Calculated properties

When trigonal Cd3Zn3Se5Te (No. 156) is calculated with HSE06 hybrid DFT, the calculated Eg (direct) is 1.370 eV.
When niobium (Nb) (+1.5% strain along the [001] axis, no transverse cell relaxation) is calculated with r2SCAN meta-GGA, the density of electronic states g(E) within roughly 0.2 eV on either side of the Fermi level is 1.499 states/eV per atom, the average band velocity magnitude at EF is 5.669 10⁵ m/s, the direction-averaged ωp is 9.130 eV, the bare in-plane plasma frequency ωp,ab is 9.167 eV, the Drude plasma frequency for light polarized along c is 9.057 eV and the direction-averaged resistivity scaling figure of merit (ρ0λ) is 4.016 10⁻¹⁶ Ω m². Experiment gives unstrained Nb (Im-3m) a plasma energy of 7.21 eV (from infrared Drude fit, optical), a plasma energy of 7.91 eV (from infrared Drude fit, optical) and a product of resistivity and mean free path of 3.72 10⁻¹⁶ Ω m² (the material constant of Mayadas et al.).
When trigonal Mn2FePt9 (No. 164) is calculated with DFT (PBEsol), the polycrystalline shear wave velocity is 2.400 km s⁻¹ and the Debye temperature derived from elastic moduli is 328.3 K.
We ran DFT-LDA on monoclinic CaMg3O2S2 (No. 5) and found that its formation energy is -2.34 eV per atom.
We ran PET-OMat-S (machine-learned potential) on Hf2Mn3Ga (R-3m) (-0.5% biaxial strain in the (0001) plane) (remark: without LO-TO splitting) and found that its highest Γ-point phonon frequency is 337 cm⁻¹.
We ran DFT (PBEsol) on orthorhombic Y2Pd2Ge (No. 71) (remark: without LO-TO splitting) and found that its highest Γ-point phonon frequency is 215 cm⁻¹.
We ran r2SCAN meta-GGA on orthorhombic ordered W0.4Mo0.6 (No. 69) and found that its V/N is 15.8 Å³/atom.
We ran HSE06 hybrid DFT on monoclinic Cu2MnSnOSe3 (No. 8) and found that its maximum spin magnetic moment on a single atom is 4.208 μB.